## PbSe (lead monoselenide) [Pm-3m], at 6 GPa
SevenNet-l3i5 (machine-learned potential) results
volume: 25 Å³/atom
measured: PbSe (Fm-3m) at ambient pressure: volume 28.67 Å³/atom (298 K, diffraction)

## PtSCl2 [P-1]
DD-RSH-CAM results
theoretical smallest direct gap: 3.535 eV

## C8H12Se4 [P-1]
vdW-DF3-opt2 results
volume: 12 Å³/atom

## C4OS5 [Pc], at 8 GPa
rVV10 results
hole mass (harmonic mean over directions): 1.292 m_e

## PdGeSi [P4/nmm]
r²SCAN results
volume: 17 Å³/atom

## TiSiGe [Fdd2], ε_[100] = +2%, uniaxial
MACE-MPA-0 (machine-learned potential) results
energy relative to the unstrained cell: 3.943 meV/atom
uniaxial stress, positive in tension: 4.098 GPa

## MnAuCu [I4mm]
PBEsol results
lowest optical phonon at the zone centre (negative if imaginary): 155.7 cm⁻¹

## LiLa2NbO6 [P2_1/c], ε_[001] = +0.5%, uniaxial
r²SCAN results
lattice constant a: 5.619 Å
lattice constant b: 5.752 Å
lattice constant c: 9.750 Å
density: 6.106 g/cm³
mean distance to the nearest neighbour: 2.084 Å
shortest distance from La to its first shell of neighbours: 2.386 Å
measured: LiLa2NbO6 (P21/c): a = 5.603, b = 5.763 Å (3.5 K, neutron powder diffraction, on the paper's own axes)

## Fe2B [I4/mcm], -2.4% biaxial strain in the (001) plane
PBEsol results
energy relative to the unstrained cell: 18.83 meV/atom
mean in-plane stress, positive in tension: -14.96 GPa

## CoIn2S4 [I-4]
HSE06 results
largest spin moment on one atom: 2.478 μB

## TaWV2C4 [C2/m]
r²SCAN results
energy of formation: -0.4 eV/atom

## ordered AlAs0.875Sb0.125 [I-42m]
PBEsol+D3 results
theoretical band gap: 1.2 eV